{"formula": "Al₄PSb₃", "sg": "Pmm2", "case": "(001) in-plane biaxial strain of +2%, no out-of-plane cell relaxation", "xc": "PBE+D3", "computed band gap [eV]": 0.65}
{"formula": "Al₃GaO₆", "sg": "R3", "experiment": "Al3GaO6 (alloy, R-3c): band gap = 7.88 eV (film, XPS energy-loss onset)", "xc": "HSE06@PBE", "computed band gap [eV]": 6.65}